{"formula": "Pt3AuZn8", "sg": "I4/mmm", "xc": "r2SCAN meta-GGA", "Drude plasma frequency [eV]": 6.81, "v_F,rms [×10⁵ m/s]": 10.3, "ρ·λ [×10⁻¹⁶ Ω m²]": 12.1, "min. plasma freq. [eV]": 6.81, "largest principal plasma frequency [eV]": 6.82, "electrical resistivity times electron mean free path (ρ·λ) for transport along the best axis [×10⁻¹⁶ Ω m²]": 11.8}
{"formula": "Fe2RhAl3", "sg": "P4/mmm, no. 123", "xc": "r2SCAN meta-GGA", "Drude plasma frequency [eV]": 3.19, "v_F,rms [×10⁵ m/s]": 3.56, "ρ·λ [×10⁻¹⁶ Ω m²]": 18.1, "min. plasma freq. [eV]": 2.34, "largest principal plasma frequency [eV]": 3.54, "electrical resistivity times electron mean free path (ρ·λ) for transport along the best axis [×10⁻¹⁶ Ω m²]": 14.9}
{"formula": "ordered YAs0.5P0.5", "sg": "P4/mmm, no. 123", "xc": "r2SCAN meta-GGA", "Drude plasma frequency [eV]": 1.49, "v_F,rms [×10⁵ m/s]": 5.30, "ρ·λ [×10⁻¹⁶ Ω m²]": 123, "min. plasma freq. [eV]": 1.41, "largest principal plasma frequency [eV]": 1.64, "electrical resistivity times electron mean free path (ρ·λ) for transport along the best axis [×10⁻¹⁶ Ω m²]": 104}
{"formula": "Y3Mg9Ag2", "sg": "Immm", "xc": "r2SCAN meta-GGA", "Drude plasma frequency [eV]": 3.38, "v_F,rms [×10⁵ m/s]": 4.04, "ρ·λ [×10⁻¹⁶ Ω m²]": 19.7, "min. plasma freq. [eV]": 3.17, "largest principal plasma frequency [eV]": 3.74, "electrical resistivity times electron mean free path (ρ·λ) for transport along the best axis [×10⁻¹⁶ Ω m²]": 18.7}
{"formula": "Ta2VMn", "sg": "P4/mmm, no. 123", "xc": "r2SCAN meta-GGA", "Drude plasma frequency [eV]": 4.72, "v_F,rms [×10⁵ m/s]": 4.29, "ρ·λ [×10⁻¹⁶ Ω m²]": 10.3, "min. plasma freq. [eV]": 4.40, "largest principal plasma frequency [eV]": 4.88, "electrical resistivity times electron mean free path (ρ·λ) for transport along the best axis [×10⁻¹⁶ Ω m²]": 9.93}
{"formula": "PdPt7Ge2Bi2", "sg": "I4/mmm", "xc": "r2SCAN meta-GGA", "Drude plasma frequency [eV]": 4.94, "v_F,rms [×10⁵ m/s]": 6.04, "ρ·λ [×10⁻¹⁶ Ω m²]": 13.5, "min. plasma freq. [eV]": 2.12, "largest principal plasma frequency [eV]": 5.86, "electrical resistivity times electron mean free path (ρ·λ) for transport along the best axis [×10⁻¹⁶ Ω m²]": 9.83}
{"formula": "body-centered cubic Al", "xc": "r2SCAN meta-GGA", "Drude plasma frequency [eV]": 13.53, "v_F,rms [×10⁵ m/s]": 17.1, "ρ·λ [×10⁻¹⁶ Ω m²]": 4.67, "experiment": "Al (Fm-3m): plasma energy = 15.2 eV (from fit of measured dielectric function to free-electron model, optical), product of resistivity and mean free path = 7.6 10⁻¹⁶ Ω m² (single crystal, by Fuchs' model, residual resistivity against thickness)"}
{"formula": "Hg2V3Br8", "sg": "C2/m", "xc": "r²SCAN+U+rVV10", "Drude plasma frequency [eV]": 0.38, "v_F,rms [×10⁵ m/s]": 0.81, "ρ·λ [×10⁻¹⁶ Ω m²]": 315, "min. plasma freq. [eV]": 0.21, "largest principal plasma frequency [eV]": 0.49, "electrical resistivity times electron mean free path (ρ·λ) for transport along the best axis [×10⁻¹⁶ Ω m²]": 233}
{"formula": "Ba2Zn2SnAs4", "sg": "C2/m", "xc": "r²SCAN+rVV10", "Drude plasma frequency [eV]": 1.05, "v_F,rms [×10⁵ m/s]": 4.36, "ρ·λ [×10⁻¹⁶ Ω m²]": 264, "min. plasma freq. [eV]": 0.41, "largest principal plasma frequency [eV]": 1.64, "electrical resistivity times electron mean free path (ρ·λ) for transport along the best axis [×10⁻¹⁶ Ω m²]": 135}
{"formula": "Mg3PtAl3Si2", "sg": "P-62m, no. 189", "xc": "r2SCAN meta-GGA", "Drude plasma frequency [eV]": 4.32, "v_F,rms [×10⁵ m/s]": 8.03, "ρ·λ [×10⁻¹⁶ Ω m²]": 22.4, "min. plasma freq. [eV]": 3.85, "largest principal plasma frequency [eV]": 5.13, "electrical resistivity times electron mean free path (ρ·λ) for transport along the best axis [×10⁻¹⁶ Ω m²]": 17.6}
{"formula": "SrIrInSn", "sg": "R3m, no. 160", "xc": "r2SCAN meta-GGA", "Drude plasma frequency [eV]": 4.82, "v_F,rms [×10⁵ m/s]": 7.10, "ρ·λ [×10⁻¹⁶ Ω m²]": 15.3, "min. plasma freq. [eV]": 4.04, "largest principal plasma frequency [eV]": 5.16, "electrical resistivity times electron mean free path (ρ·λ) for transport along the best axis [×10⁻¹⁶ Ω m²]": 13.7}
{"formula": "Y2Cu6Ga", "sg": "P-3m1", "xc": "r2SCAN meta-GGA", "Drude plasma frequency [eV]": 4.31, "v_F,rms [×10⁵ m/s]": 5.05, "ρ·λ [×10⁻¹⁶ Ω m²]": 15.2, "min. plasma freq. [eV]": 4.13, "largest principal plasma frequency [eV]": 4.66, "electrical resistivity times electron mean free path (ρ·λ) for transport along the best axis [×10⁻¹⁶ Ω m²]": 13.7}
{"formula": "LaPd4CuGa2", "sg": "R-3m", "xc": "r2SCAN meta-GGA", "Drude plasma frequency [eV]": 4.70, "v_F,rms [×10⁵ m/s]": 5.97, "ρ·λ [×10⁻¹⁶ Ω m²]": 14.3, "min. plasma freq. [eV]": 3.75, "largest principal plasma frequency [eV]": 5.11, "electrical resistivity times electron mean free path (ρ·λ) for transport along the best axis [×10⁻¹⁶ Ω m²]": 12.1}
{"formula": "Rb3Sr3IrO8", "sg": "R-3m, no. 166", "xc": "r2SCAN meta-GGA", "Drude plasma frequency [eV]": 0.95, "v_F,rms [×10⁵ m/s]": 1.10, "ρ·λ [×10⁻¹⁶ Ω m²]": 62.8, "min. plasma freq. [eV]": 0.75, "largest principal plasma frequency [eV]": 1.04, "electrical resistivity times electron mean free path (ρ·λ) for transport along the best axis [×10⁻¹⁶ Ω m²]": 55.0}
{"formula": "Y3Pd5Al", "sg": "Imma, no. 74", "xc": "r2SCAN meta-GGA", "Drude plasma frequency [eV]": 3.26, "v_F,rms [×10⁵ m/s]": 3.80, "ρ·λ [×10⁻¹⁶ Ω m²]": 19.2, "min. plasma freq. [eV]": 3.00, "largest principal plasma frequency [eV]": 3.62, "electrical resistivity times electron mean free path (ρ·λ) for transport along the best axis [×10⁻¹⁶ Ω m²]": 15.8}
{"formula": "Nb2Ni2Ru", "sg": "P4/mbm, no. 127", "xc": "r2SCAN meta-GGA", "Drude plasma frequency [eV]": 3.41, "v_F,rms [×10⁵ m/s]": 3.24, "ρ·λ [×10⁻¹⁶ Ω m²]": 14.9, "min. plasma freq. [eV]": 2.88, "largest principal plasma frequency [eV]": 4.27, "electrical resistivity times electron mean free path (ρ·λ) for transport along the best axis [×10⁻¹⁶ Ω m²]": 10.5}